We ran r2SCAN+SOC on Y4S (R-3m, #166) and found that its V/N is 29.5 Å^3/atom.
When MnP-type nickel monosilicide (Pnma, #62) (under uniaxial strain of -1% in the [100] direction) is calculated with HSE12, the V/N is 11.7 Å^3/atom. Experimentally, unstrained NiSi (Pnma) has a volume of 12.09 Å³/atom (diffraction).